formula  symmetry  case  observed  theory  mean atomic volume [Å^3/atom]
RuRhInSn  No. 216  -  -  optB88-vdW  17.5
HfZrTa₂N₄  No. 25  -  -  optB88-vdW  11.3
V₂O₅  No. 2  +1% uniaxial strain parallel to [100]  unstrained V2O5 (Pmmn): volume = 12.65 Å³/atom (diffraction)  PET-OMat-S+D3(BJ) (machine-learned potential)  13.3
GaAlAs2  P3m1  -  -  GFN1-xTB (tight binding)  22.8
ZrW2S5Se  Cm  at 4.5 GPa  -  GFN1-xTB (tight binding)  17.5
C15 ZrCo₂  -  -  volume = 13.89 Å³/atom (diffraction)  r2SCAN  13.3
ZrAuAl₂  No. 123  -  -  r2SCAN  17.4
ZrNiSn  No. 186  -  ZrNiSn (F-43m): volume = 19.04 Å³/atom (diffraction)  LAK  19.3